Computed values

[r²SCAN] tetragonal KLaHf2Se6 [P4/mmm]: me* = 0.25 mₑ
[LAK] Ti2NbTa2C5 [R3m], -2% uniaxial strain along [0001]: density of states within about 0.2 eV of the Fermi energy = 0.284 states/eV per atom
[GGA-PBEsol] trigonal Cr4MoCAs4 [P3m1], at the lattice parameters of W4MoCAs4: density of states within about 0.2 eV of the Fermi energy = 0.819 states/eV per atom, spin polarisation of the electronic states near the Fermi level = 9.94 %, largest single-site spin moment (m_max) = 2.258 μ_B
[GGA-PBE] rhombohedral MgFeO2 [R-3m]: crystallographic density Dx = 4.778 g/cc, nearest-neighbor distance averaged over all atoms = 2.117 Å, a = 2.986 Å, lattice constant c = 15.14 Å, average of the 6 shortest interatomic distances from the Fe site = 2.177 Å
[PET-OMat-S (machine-learned potential)] trigonal SnSi5C6 [P3m1], under an applied pressure of 6 GPa: softest optical mode frequency at q = 0 (negative if unstable) = 85.99 cm⁻¹
[r²SCAN] cubic TiO2 [Fd-3m]: calculated bandgap energy = 3.71 eV [experiment: TiO2 (tetragonal): band gap = 3.1 eV]
[MACE-MPA-0 (machine-learned potential)] rhombohedral Li2NbSbO6 [R3]: volume = 11.8 Å3/atom
[WC] Nb2S3Te, isolated sheet: calculated bandgap energy = 0.00 eV
[PET-OMat-S (machine-learned potential)] zinc-blende VN [F-43m] (remark: not the ground state): volume = 11.0 Å3/atom [experiment: VN (Fm-3m): volume = 8.82 Å³/atom (293 K, diffraction)]
[GGA-PBEsol] monoclinic IrMn [C2/m], ε_biax = +1.5% in the (001) plane: volume = 13.3 Å3/atom [experiment: unstrained IrMn (P4/mmm): volume = 13.53 Å³/atom (diffraction)]
[GGA-PBEsol] HfZr3O8 [I-42m], -1.5% biaxial strain in the (110) plane: ΔE vs. the undeformed cell = 4.819 meV/atom, mean in-plane normal stress in the tension-positive convention = -4.788 GPa
[GGA-PBE] rhombohedral FeMn2SnO6 [R3] (remark: not the ground state; doubtful): net magnetization = 1.20 Bohr magnetons per atom
[PBE+D3(BJ)] trigonal InGa3Te4 [P3m1]: crystallographic density Dx = 5.581 g/cc, nearest-neighbor distance averaged over all atoms = 2.627 Å, a = 4.123 Å, lattice constant c = 16.86 Å, average of the 3 shortest interatomic distances from the Te site = 2.726 Å
[PET-OMat-S (machine-learned potential)] GaAl4As5 [R3m]: G_VRH = 39.91 GPa, Young's modulus E in the Hill approximation = 99.44 GPa, polycrystalline Poisson's ratio ν (Hill average) = 0.246, empirical-model Hv = 6.026 GPa, longitudinal sound velocity vl (polycrystalline) = 5.521 km/s, transverse sound velocity vt of the polycrystalline aggregate = 3.205 km/s
[rev-vdW-DF2] orthorhombic Pb2SiC [Pmm2], uniaxial [001] strain of -3.6%: distance from Pb to its farthest first-shell neighbor = 3.183 Å, average transverse strain = 1.088 %
[GGA-PBE] monoclinic HfZrO4 [Pc] (remark: doubtful): mh* (harmonic average over directions) = 2.312 mₑ
[GGA-PBEsol] delta′-Ti2N, ε_biax = -1% in the (001) plane: density of states within about 0.2 eV of the Fermi energy = 0.397 states/eV per atom, ΔE vs. the undeformed cell = 3.989 meV/atom, mean in-plane normal stress in the tension-positive convention = -5.171 GPa
[PBE+D3(BJ)] WMoS4 [P-6m2], +2.25% biaxial strain in the (0001) plane, other dimensions held: static k value = 12.5
[PET-OMat-S+D3(BJ) (machine-learned potential)] Al3SbAs2 [P3m1] (remark: without LO-TO splitting): highest optical phonon frequency at Γ = 370 cm⁻¹
[PET-OMat-S (machine-learned potential)] monoclinic PdNi3GeSi3 [Pm], uniaxial [010] strain of +2%: volume = 13.3 Å3/atom
[SevenNet-l3i5 (machine-learned potential)] tetragonal TaNbN2 [P4/mmm]: formation energy from the elements = -0.89 eV/atom
[GGA-PBEsol] tetragonal Cu2CoNi [I-4m2]: crystallographic density Dx = 9.366 g/cc, nearest-neighbor distance averaged over all atoms = 2.480 Å, a = 3.528 Å, lattice constant c = 6.972 Å, average of the 12 shortest interatomic distances from the Cu site = 2.485 Å
[SCAN] TiNbNO3 [P21], on the lattice of ZrNbNO3 (remark: doubtful): me* = 1.88 mₑ
[r²SCAN] cobalt pentlandite (Co9S8): density of states within about 0.4 eV of the Fermi energy = 0.410 states/eV per atom